Simulation summary

rSCAN gives AsNb in Fm-3m, cubic a density of states within about 0.2 eV of the Fermi level of 0.824 states/eV per atom.
PBEsol+D3(BJ) gives GeSiCSn in Pmn21 (-1% uniaxial strain along [001]) (remark: doubtful: the gap is so narrow that the bands may be crossed or inverted) a calculated smallest direct gap of 0.072 eV.
PBEsol predicts that Mo4N3 in I4/mmm, tetragonal has an energy of formation of -0.38 eV/atom.
PBE predicts that CoFeNiPt in P2/m, monoclinic has a net moment of 1.36 μB/atom. Experiment gives CoFeNiPt (alloy, Fm-3m) a saturation moment per atom of 1.452 μB (50 K, isothermal magnetization).